{"compound": "NiSi", "space_group": "Pmmn", "method": "LDA", "atomic volume [Å³ per atom]": 11.1, "lab value": "NiSi (Pnma): volume = 12.09 Å³/atom (diffraction)"}
{"compound": "MgIrAgIn", "space_group": "F-43m, no. 216", "method": "MACE-MPA-0 (machine-learned potential)", "atomic volume [Å³ per atom]": 17.4}
{"compound": "LiHg2BSe4", "space_group": "I-4, no. 82", "system": "under biaxial strain of +1.5% in the (001) plane", "method": "PET-MAD-S 1.6 (machine-learned potential)", "atomic volume [Å³ per atom]": 23.4}
{"compound": "CoPt8", "space_group": "I4/mmm, no. 139", "method": "r2SCAN", "atomic volume [Å³ per atom]": 14.9}
{"compound": "NaLiZnGeSe4", "space_group": "Pc", "method": "PET-OMat-S (machine-learned potential)", "atomic volume [Å³ per atom]": 26.4}
{"compound": "InAl2NAs2", "space_group": "I-4m2, no. 119", "method": "SCAN+rVV10", "atomic volume [Å³ per atom]": 18.9}
{"compound": "AlInGa2O4F4", "space_group": "Amm2, no. 38", "method": "PBEsol", "atomic volume [Å³ per atom]": 12.1}
{"compound": "TaTiSi2P2", "space_group": "P4mm, no. 99", "method": "PET-OMAD-S (machine-learned potential)", "atomic volume [Å³ per atom]": 14.6}
{"compound": "In3N2As", "space_group": "I-4m2", "method": "r2SCAN", "atomic volume [Å³ per atom]": 19.2}
{"compound": "RuPt", "space_group": "P-6m2", "method": "OFR2", "atomic volume [Å³ per atom]": 14.3}
{"compound": "Ga2InB2P5", "space_group": "Cm, no. 8", "method": "SOGGA11", "atomic volume [Å³ per atom]": 17.2}
{"compound": "RbNaPtC2", "space_group": "P3m1, no. 156", "method": "PBEsol", "atomic volume [Å³ per atom]": 22.8}